DFT-PBEsol run on Ga₂AlAs₃ (No. 156), +2.4% (0001) biaxial strain, out-of-plane dimension fixed (remark: doubtful) finished: distance from As to its farthest first-shell neighbor = 2.500 angstrom
MACE-MPA-0 (machine-learned potential) run on TiRuO₄ (No. 113) finished: V/N = 10.8 A^3/atom
WC run on alpha-Nb₂C (No. 62), under uniaxial strain of +1.6% in the [010] direction finished: D(E) averaged from about 0.4 eV below to about 0.4 eV above EF = 0.482 states/eV per atom
DFT (LDA) run on alpha-LiAlO₂ (No. 166), (112̄0) in-plane biaxial strain of -0.5% finished: V/N = 7.7 A^3/atom [experiment: unstrained LiAlO2 (P41212): volume 10.52 Å³/atom (diffraction)]
rev-vdW-DF2 run on WS₂ (No. 205), external pressure of 1 GPa finished: D(E) averaged from about 0.4 eV below to about 0.4 eV above EF = 1.028 states/eV per atom, ΔH relative to the trigonal prismatic 2H polytype = 650.0 meV/atom
B3LYP run on W3MoS8 (P-6m2), +1.2% uniaxial strain along [0001] finished: calculated direct band gap = 2.511 eV [experiment: Mo0.25W0.75S2 (alloy, P63/mmc): optical gap 1.9 eV (1 layer, reflectance contrast at room temperature)]
DFT-PBEsol run on Pd₃Pt₃Si₂ (No. 47) finished: D(E) averaged from about 0.2 eV below to about 0.2 eV above EF = 0.316 states/eV per atom
DFT-PBEsol run on NaLaTi₂O₆ (No. 123) finished: ΔHf = -3.13 eV/atom
DFT-r2SCAN run on TaWCN (No. 25) (remark: doubtful: it includes the strain energy of another functional's geometry) finished: ΔHf = -0.65 eV/atom
DFT-PBEsol run on NaLaZr₂O₆ (No. 38) finished: calculated direct band gap = 3.624 eV
DFT-PBE run on AgCuAu₂Sn₂ (No. 71), (010) in-plane biaxial strain of -1% finished: V/N = 19.7 A^3/atom
SevenNet-l3i5 (machine-learned potential) run on CoAgCu₂Al₆ (No. 156), under uniaxial strain of +0.8% in the [0001] direction finished: strain energy Es = 0.292 meV/atom, uniaxial stress σ (positive in tension) = 0.762 GPa
DFT-PBEsol run on Mg₂SnSiN₄ (No. 82), (001) in-plane biaxial strain of +4.5% finished: a-axis length = 4.923 angstrom, lattice parameter c = 8.185 angstrom, mass density = 4.209 g/cm^3, nearest-neighbor distance averaged over all atoms = 1.900 angstrom, distance from silicon to the closest atom in its first coordination shell = 1.772 angstrom, distance from Si to its farthest first-shell neighbor = 1.772 angstrom
DFT-r2SCAN run on Ti8C5 (R-3m), +1.5% biaxial strain in the (0001) plane finished: out-of-plane strain normal to (0001) = -0.758 %
PET-MAD-S 1.6 (machine-learned potential) run on PbSi₁₁ (No. 8) finished: isotropic shear modulus μ (Hill approximation) = 48.30 GPa, polycrystalline Young's modulus (Hill) = 120.1 GPa, Poisson's ratio (Voigt–Reuss–Hill average) = 0.244, isotropic aggregate VP = 6.556 km/s, S-wave velocity of the polycrystalline material = 3.817 km/s, Debye characteristic temperature from elastic data = 453.0 K
DFT-PBEsol run on GaSb (No. 119) finished: D(E) averaged from about 0.2 eV below to about 0.2 eV above EF = 0.381 states/eV per atom, average band velocity magnitude at EF = 12.26 10⁵ m/s
DFT-PBEsol run on GeSi₂N₄ (No. 6), under uniaxial strain of +3% in the [100] direction (remark: doubtful) finished: strain energy Es = 8.128 meV/atom
DFT (LDA) run on GeSi2 (P-3m1), -1% biaxial strain in the (0001) plane (remark: without LO-TO splitting) finished: highest optical phonon frequency at Γ = 505 cm-1
MACE-MPA-0+D3(BJ) (machine-learned potential) run on AsTaO₄ (No. 65), initialized in the P1̄ phase finished: energy difference ΔE with respect to the Cmmm phase = 0.00 meV/atom
DFT-PBEsol run on ZrVSi₂ (No. 47) finished: ΔHf = -0.41 eV/atom
DFT-PBEsol run on CoPt₃Ni₂Cu₆ (No. 25), (100) in-plane biaxial strain of -2.4% finished: net magnetic moment μ = 0.15 μ_B/atom
PW91 run on Mo₄FeCoB₄ (No. 83), (110) in-plane biaxial strain of -1% finished: D(E) averaged from about 0.2 eV below to about 0.2 eV above EF = 0.548 states/eV per atom, spin polarization near the Fermi level = -20.50 %, largest atomic spin magnetic moment = 1.799 μ_B
DFT-PBE run on SnSb₂Te₄, 2D form finished: valence band maximum below the vacuum level = 4.97 eV
DFT-PBE run on Al₄SbAs₃ (No. 215) (remark: doubtful) finished: direction-averaged optical dielectric constant = 10.66, direction-averaged n(0) = 3.266
PW91 run on CdFe₄P₄S (No. 139) finished: net magnetic moment μ = 0.41 μ_B/atom
DFT (LDA) run on Mn₃FeNi₁₂ (No. 123), (001) in-plane biaxial strain of +1.5% finished: a-axis length = 3.506 angstrom, lattice parameter c = 13.59 angstrom, mass density = 9.194 g/cm^3, nearest-neighbor distance averaged over all atoms = 2.436 angstrom, distance from manganese to the closest atom in its first coordination shell = 2.438 angstrom, distance from Mn to its farthest first-shell neighbor = 2.479 angstrom
PW91 run on zincblende AlAs (No. 216) finished: calculated direct band gap = 1.772 eV [experiment: smallest direct gap 3.0 eV (298 K)]
PET-OMAD-S (machine-learned potential) run on YScInN₃ (No. 164), P3̄m1-ordered, unlike-pair fraction 0% finished: V/N = 12.6 A^3/atom
DFT (LDA) run on AlB2-type ZrB₂ finished: V/N = 9.9 A^3/atom [experiment: volume 10.18 Å³/atom (diffraction)]
DFT-r2SCAN run on ScV (No. 166) (remark: doubtful: it includes the strain energy of another functional's geometry) finished: ΔHf = 0.46 eV/atom
DFT-PBE run on Nb₈CN₇ (No. 164), under +3% shear between [11̄00] and [0001] finished: nearest-neighbor distance averaged over all atoms = 2.188 angstrom, distance from niobium to the closest atom in its first coordination shell = 2.180 angstrom, distance from Nb to its farthest first-shell neighbor = 2.256 angstrom
rSCAN run on Cu6SeS5 (Cm) finished: V/N = 17.2 A^3/atom